Calculated properties

Calculations on trigonal ScCu2AlO4 (P312, trigonal) with PBEsol yield a V/N of 11.2 Å³ per atom.

With PBEsol, we obtain for Y2AgO4 (I4/mmm) (at 16 GPa) a V/N of 11.9 Å³ per atom.

Calculations on tetragonal MoFe2Al (I4/mmm, tetragonal) with PBE yield a V/N of 12.6 Å³ per atom.

Measurements on NiB (Cmcm) find a volume of 8.02 Å³/atom (diffraction). Calculations on orthorhombic nickel monoboride (Cmcm, orthorhombic) with PBEsol yield a V/N of 7.8 Å³ per atom.

With PBEsol, we obtain for monoclinic Sn2SiGe3 (Cm, monoclinic) (uniaxial [010] strain of +1%) a V/N of 26.0 Å³ per atom.

Calculations on tetragonal Ru4Ir (I4/mmm, tetragonal) with PBE yield a V/N of 13.9 Å³ per atom.

With r2SCAN, we obtain for Si5C3 (Cm) (-2.4% biaxial strain in the (001) plane) a V/N of 12.3 Å³ per atom.

With LDA, we obtain for trigonal PbHgTe2 (P3m1, trigonal) a V/N of 38.5 Å³ per atom.

With PBE+D3(BJ), we obtain for monoclinic AlB3N4 (C2/m, monoclinic) a V/N of 9.7 Å³ per atom.

With PBEsol, we obtain for rhombohedral SrIn2HfO6 (R32, rhombohedral) (pressurized to 12 GPa) a V/N of 12.3 Å³ per atom.

Calculations on trigonal AgNiAlF6 (P321, trigonal) with PBE+U yield a V/N of 12.5 Å³ per atom.

Calculations on orthorhombic Sr2BiTaO6 (Amm2, orthorhombic) (pressurized to 4.5 GPa) with PBEsol yield a V/N of 15.2 Å³ per atom.

Calculations on tetragonal La2AlRuO6 (P4/mmm, tetragonal) (pressurized to 6 GPa) with PET-MAD-S 1.6 (machine-learned potential) yield a V/N of 11.2 Å³ per atom.

Calculations on Na6GeWO8 (P2) with PET-OMat-S (machine-learned potential) yield a V/N of 12.4 Å³ per atom.

With PBEsol, we obtain for monoclinic Ag2BiPS4 (C2/m, monoclinic) a V/N of 19.0 Å³ per atom.

With LDA, we obtain for InB7N8 (Amm2) a V/N of 9.8 Å³ per atom.

Calculations on GaInAsSb (C2/m) (at 2 GPa) with PET-OMAD-S (machine-learned potential) yield a V/N of 21.8 Å³ per atom.

Calculations on orthorhombic ordered Si0.5Ge0.5 (Ama2, orthorhombic) with MACE-MPA-0 (machine-learned potential) yield a V/N of 21.7 Å³ per atom.

Calculations on hexagonal Cu3Te2Se (P-6m2, hexagonal) with PBE yield a V/N of 24.7 Å³ per atom.

When SiZrO4 (I41/amd) is measured, the volume is 10.93 Å³/atom (diffraction). With MACE-MPA-0+D3(BJ) (machine-learned potential), we obtain for rhombohedral SiZrO4 (R-3m, rhombohedral) a V/N of 9.5 Å³ per atom.

In experiments on unstrained ThSn3 (Pm-3m), the volume is 26.31 Å³/atom (diffraction). Calculations on AuCu3-type ThSn3 (Pm-3m, cubic) (biaxial ε_∥ = -1%, (001) plane) with rSCAN yield a V/N of 26.5 Å³ per atom.

Calculations on rhombohedral Ge2BiSbSe5 (R3m, rhombohedral) with rev-vdW-DF2 yield a V/N of 26.3 Å³ per atom.

Calculations on monoclinic Ti2Mo3Ni (Cm, monoclinic) (pressurized to 1.5 GPa) with MACE-MPA-0 (machine-learned potential) yield a V/N of 15.1 Å³ per atom.

With PBEsol, we obtain for orthorhombic HfTiCSi (Pmn21, orthorhombic) a V/N of 13.5 Å³ per atom.